DFT (LDA) predicts that Fe2TeSO8F2 (C2) (remark: not the ground state) has a net spin moment of 0.71 μB/atom.
SevenNet-0 (machine-learned potential) predicts that MgSiO3 (Ibam) has a Voigt–Reuss–Hill shear modulus of 32.75 GPa, a modulus of elasticity (Hill average) of 89.82 GPa, a maximum phonon frequency at Γ (simulation cell) of 1075 1/cm, a ν_H of 0.371, a polycrystalline P-wave velocity of 8.309 km s⁻¹ and a transverse wave speed c_T in a polycrystalline solid of 3.759 km s⁻¹. When MgSiO3 (Pbca) is measured, the Poisson's ratio is 0.215 (295 K, Voigt-Reuss-Hill average of measured elastic constants). When MgSiO3 (Pnma) is measured, the longitudinal speed of sound is 11.03 km/s (isotropic average of Brillouin elastic constants). When MgSiO3 (enstatite, orthorhombic pyroxene) is measured, the shear modulus is 75.7 GPa (298 K, isotropic average). When MgSiO3 (perovskite, Pnma) is measured, the transverse speed of sound is 6.49 km/s (298 K, ultrasonic). When MgSiO3 (phase not stated) is measured, the Young's modulus is 90 GPa (ceramic).
DFT-PBE gives Ti4O5 (I4/m) a calculated band gap of 0.00 eV.
DFT-PBEsol gives the (11-20) surface of ZnSnN2 (P3m1) (5.1 Å film) a mean nearest-neighbour (NN) spacing of 1.967 angstrom, a distance between the top and bottom atomic planes of the slab of 3.382 angstrom and a shortest interatomic distance of 1.930 angstrom.
DFT (r2SCAN) predicts that Ti2Al3Si (Pm) has an atomic volume of 15.4 A^3/atom.
r²SCAN+D3(BJ)-ATM+SOC predicts that Au2Cu2InSn3 (P3m1) (remark: doubtful: it includes the strain energy of another functional's geometry) has an energy of mixing ΔE_mix (reference states: AuCuSn2 and AuCuIn2, both in space group P-3m1) of -11.50 meV atom⁻¹.
PBE+D3(BJ) gives CdSnSi2O7 (C2) (remark: doubtful: it includes the strain energy of another functional's geometry) an enthalpy of formation of -2.17 eV per atom.
GFN1-xTB (tight binding) predicts that spinel ZnGa2O4 (Fd-3m) has an atomic volume of 11.7 A^3/atom.
DFT (r2SCAN) predicts that the (10-10) surface of KSnAs (P63mc) (7.1 Å film) has a mean nearest-neighbour (NN) spacing of 2.859 angstrom, a distance between the top and bottom atomic planes of the slab of 6.194 angstrom and a shortest interatomic distance of 2.682 angstrom.
HSE06@PBE predicts that the (010) surface of Ga2Al3Sb5 (Cm) (6.6 Å film) has a calculated minimum direct energy gap of 1.020 eV.
optB86b-vdW gives Sn4SeS7 (P3m1) a calculated band gap of 1.05 eV.
vdW-DF2 gives Na substituting for Ca in CaMgF4 (P4/mmm) (1 in 4) (remark: doubtful: it includes the strain energy of another functional's geometry) an energy of substitution of 6.81 eV.
HSE06@PBE gives KLuS2 (R-3m) a calculated largest energy gap near the Fermi level of 3.537 eV and a calculated gap between the highest occupied and lowest unoccupied levels of 3.537 eV. Measurements on it find an optical gap of 4.03 eV (at room temperature, by photoluminescence excitation, on Eu-doped single-crystalline platelets).
HSE06@PBE gives β-GaS (P63/mmc) a calculated band gap of 2.26 eV. In the lab, it shows a band gap of 2.53 eV.
PBE0@PBE predicts that the (11-20) surface of K2Sn2AsSb (P3m1) (8.7 Å film) has an E_vac − E_VBM of 3.13 eV.
DFT (LDA) predicts that neutral titanium on the yttrium site (next to 1 Ge, 4 Si and 4 Ti) in Y2Ti2GeSi (P4mm) (24-atom cell) has a mean outward displacement of first-shell atoms from the defect site of -0.040 angstrom and a largest atomic shift in the host crystal of 0.082 angstrom.